| Formula | Symmetry | lab value | Theory | Remark | Result |
|---|---|---|---|---|---|
| Cu₃La₂O₆Y | C2/m, monoclinic | - | MACE-MPA-0+D3(BJ) (machine-learned potential) | - | incompressibility 110 GPa |
| marcasite-type RuSb₂ | Pnnm, orthorhombic | formation enthalpy = -50.4 kJ/mol (give or take 0.016, by direct synthesis calorimetry) | HSE06 | - | formation enthalpy -0.44 eV/atom |
| GeHfPt | P6₃mc, hexagonal | - | r²SCAN+SOC | doubtful: it includes the strain energy of another functional's geometry | total-energy difference E − E_F4̄3m 128.7 meV atom⁻¹ |
| KMgSb | P4/nmm, tetragonal | - | r²SCAN | without LO-TO splitting | ω_max(Γ) 269 cm⁻¹ |
| CdBe6S7 | R3m | - | r²SCAN | - | average electron effective mass 0.42 m_0 |
| Al₃NSb₂ | I4̄m2, tetragonal | - | GGA-PBEsol | - | volume 20.8 Å³/atom |
| AgAuPtZn | P4mm, tetragonal | - | GGA-PBEsol | - | electrical resistivity at 300 K 3.8 μΩ-cm |
| BiI₆InRb₂ | R3̄, rhombohedral | - | r²SCAN | - | formation enthalpy -1.16 eV/atom |